First-principles data

crystal; symmetry; system; method; remark; result; measured
Ir3RuO8; Immm; -; MACE-MPA-0 (machine-learned potential); -; atomic volume 11.1 A^3/atom; -
ordered Ba0.8Ca0.2Te; -; (11-20) film, ≈10-Å-thick layer, film plane {110} in the underlying cubic frame, outermost Ba exchanged for Pb; LDA; -; computed direct gap Eg,dir 0.838 eV; -
SnPtO4; P2/m, no. 10; Sb_Sn center, 1 out of 4; r2SCAN; -; "cell length a 4.666 Å; length of lattice vector b 3.199 Å; unit-cell parameter c 4.665 Å; average distance from the dopant site to its 6 nearest neighbors 2.022 Å; volumetric strain based on volume per atom 0.987 %"; -
zinc-blende ZnPo (110); -; 6.7 Å thick layer; PET-MAD-S 1.6 (machine-learned potential); -; specific surface energy 0.34 J/m2; -
Hf2Zn3Ga; Fmmm, no. 69; Mg_Zn center (site 2 of 2), 1 out of 18; LDA; doubtful: it includes the strain energy of another functional's geometry; ΔE_sub 1.12 eV; -
rhombohedral Mn5Al8; -; -; HSE06; -; "electronic DOS in a window of about ±0.4 eV centered on the Fermi energy 0.366 states/eV per atom; spin polarisation near the Fermi level -23.58 %; maximum local spin moment 3.659 μ_B"; -
BaCaLa2Rh; P2/m, no. 10; Cd_Ca center, 1 out of 6; PET-OMAD-S (machine-learned potential); -; ΔE_sub -0.44 eV; -
Ag2CuAl2; R-3m; (10-11) surface, 9.9 Å film; r2SCAN+rVV10; -; electronic DOS in a window of about ±0.2 eV centered on the Fermi energy 0.306 states/eV per atom; -
NaAg11Sb4O16; P2, no. 3; -; PBEsol; -; atomic volume 13.7 A^3/atom; -
K2NiBr5; I4mm, no. 107; H_i^{0} center, 32-atom simulation cell, with respect to the elemental phases; vdW-DF2; doubtful: it includes the strain energy of another functional's geometry; E_form 0.69 eV; -
BaYCuSe3 (010); P2_1/m, no. 11; 4.1 Å thick layer; PBEsol; -; ionization potential 4.79 eV; -
elemental ruthenium; -; Ir_Ru center, 1 out of 36; r2SCAN; -; ΔE_sub -0.24 eV; -
aluminium; I4/mmm, no. 139; -; PET-OMAD-S (machine-learned potential); -; atomic volume 16.2 A^3/atom; Al (Fm-3m): volume 16.60 Å³/atom (diffraction)
Ti2Fe3Sb2 (11-20); R3m, no. 160; 8.3 Å thick layer; r2SCAN+rVV10; doubtful: it includes the strain energy of another functional's geometry; specific surface energy 2.23 J/m2; -
Mg2BeCdS4; R3m, no. 160; -; HSE06; -; "cell length a 3.890 Å; unit-cell parameter c 77.59 Å"; -
Bi2Ge2O7; C2/m, no. 12; -; HSE06; -; atomic volume 14.9 A^3/atom; -
ordered BaS0.8Te0.2; Immm, no. 71; -; PBEsol; doubtful; conduction-band effective mass 0.43 m0; -
CuWO3F2; P2_1/m, no. 11; Ni_Cu center, 1 out of 4; DSH; -; "computed max. energy gap near EF 5.862 eV; computed energy gap between occupied and unoccupied states 5.862 eV; net magnetic moment of the simulation cell (spin only) 5 μ_B; maximum local spin moment 1.849 μ_B"; -
orthorhombic CsO4I (001); Pnma, no. 62; 21.6 Å thick layer; SCAN+rVV10; -; computed energy band gap 3.31 eV; -
La2NSeF; C2/m; -; PET-MAD-S 1.6 (machine-learned potential); -; bulk modulus B0 62 GPa; -
KCuHfS3; Cmcm, no. 63; Nb_Hf center, 1 out of 6; EV93; -; "net magnetic moment of the simulation cell (spin only) 0.999 μ_B; maximum local spin moment 0.721 μ_B"; -
ZnAlGaSe4; Imma, no. 74; -; PBEsol; -; bulk modulus B0 72 GPa; -
ordered In0.875Ga0.125Se; Cm, no. 8; sheet, 1L; LDA; doubtful; ionization potential 6.00 eV; -
TaNb2C2; R-3m, no. 166; Mo_Nb center, 1 out of 14; r2SCAN; -; "cell length a 3.144 Å; unit-cell parameter c 22.46 Å; average distance from the dopant site to its 3 nearest neighbors 2.145 Å; volumetric strain based on volume per atom -0.579 %"; -
ordered Cd0.75Zn0.25S0.125Se0.875; P3m1, no. 156; S_Se^{0} center (site 1 of 7), 48-atom simulation cell, with respect to the elemental phases; HSE06; -; E_form 0.07 eV; -
Ta2NbWRu2 (100); Cmmm, no. 65; 4.4 Å thick layer; HSE06; -; electron work function 4.42 eV; -
CeRh2Ge2; I4/mmm, no. 139; -; HSE06; -; electronic DOS in a window of about ±0.2 eV centered on the Fermi energy 0.353 states/eV per atom; -
Sr3RhIn3Sn2; P31m, no. 157; V_In^{0} center, calculated in a cell of 27 atoms; r2SCAN; -; "mean outward NN displacement Δr around the defect 0.079 Å; largest host-atom relaxation distance 0.273 Å"; -
ordered In0.8Al0.2P0.4Sb0.6 (010); Cm, no. 8; 6.5 Å thick layer; PBEsol; -; ionization potential 4.91 eV; -
SrTl3; -; (111) film, about 8 Å thick, with Ca for the outermost Sr; PBEsol; doubtful: the k-mesh, or the interpolation on it, may be too coarse; electronic DOS in a window of about ±0.2 eV centered on the Fermi energy 0.762 states/eV per atom; -
MgNi5; -; (010) film, approximately 11 Å thick, with Au on the outermost Ni sites; r2SCAN; -; "electronic DOS in a window of about ±0.2 eV centered on the Fermi energy 0.684 states/eV per atom; spin polarisation near the Fermi level -50.90 %; maximum local spin moment 0.639 μ_B"; -
Pb2FeNbO6; Amm2, no. 38; V_Pb^{0} center, 30-atom simulation cell, with respect to the elemental phases; PBEsol; not the ground state; E_form 1.89 eV; -